Q: What does CHGNet 0.3.0 (machine-learned potential) give for Cu2O (Pn-3m) (+2.4% (001) biaxial strain) (remark: without LO-TO splitting)?
A: The top zone-centre optical mode is 536 cm-1.
When unstrained Cu2O (Pn-3m) is measured, the highest zone-centre phonon is 79 meV (Γ4- (Γ15-) mode).

Task: estimate the DFT-PBEsol result for cubic K2SiF6 (Fm-3m) (uniaxial strain ε = -1.5% along [111]).
Answer: computed minimum vertical band gap 7.481 eV
Measurements on unstrained K2SiF6 (Fm-3m) find an optical gap of 9.6 eV (powder, 7.3 K, exciton peak in synchrotron VUV luminescence excitation spectrum).

Task: estimate the EAM (force field) result for TiCo2Al2 (I4/mmm).
Answer: lowest zone-centre optic mode frequency (negative when imaginary) 105.8 cm-1

Q: What does SevenNet-l3i5 (machine-learned potential) give for PtCu2 (P-3m1)?
A: The volume is 13.4 Å³ per atom.

Q: What does DFT-PBE give for In2AsSb (R-3m) (+2% (10-10) biaxial strain)?
A: The computed energy gap is 0.00 eV.
Measurements on InAs0.50Sb0.50 (alloy, zinc blende, F-43m) find a band gap of 0.11 eV (film, 5 K, magneto-infrared transmission).

Q: What does DFT-PBEsol give for Pt3Fe (C2/m) (remark: not the ground state)?
A: The volume is 14.3 Å³ per atom.
In the lab, Pt3Fe (Pm-3m) shows a volume of 14.42 Å³/atom (diffraction).

Q: What does MACE-MPA-0 (machine-learned potential) give for MgCuO2 (Cmme)?
A: The ΔH_f is -1.74 eV atom⁻¹.

Task: estimate the PET-OMat-S (machine-learned potential) result for Co4HfZrSi4 (Cmmm).
Answer: Voigt–Reuss–Hill shear modulus 98.55 GPa, Young's modulus (Voigt–Reuss–Hill average) 249.9 GPa, Poisson's ratio from the Hill-averaged bulk and shear moduli 0.268, polycrystalline longitudinal elastic wave velocity v_l 6.388 km/s, shear sound speed (polycrystalline) 3.596 km/s and Debye temperature from elastic constants 500.7 K

Task: estimate the rev-vdW-DF2 result for Cd2PtZn (P4/mmm) (-2.4% (001) biaxial strain).
Answer: DOS within ~0.2 eV of E_F 0.343 states/eV per atom and average electron speed at the Fermi level 9.705 10⁵ m/s

Task: estimate the PBEsol+SOC result for ScAuSn (F-43m) (fixed LuAuSn cell).
Answer: computed energy gap 0.00 eV

Task: estimate the DFT-r2SCAN result for Zn4GeSiO8 (I-4) (-1% uniaxial strain along [110]).
Answer: computed energy gap 2.99 eV

Task: estimate the PBE+D4 result for wurtzite BP (P6_3mc).
Answer: shear sound speed (polycrystalline) 7.503 km/s and Debye temperature from elastic constants 1088 K
When BP (F-43m) is measured, the Debye temperature is 985 K.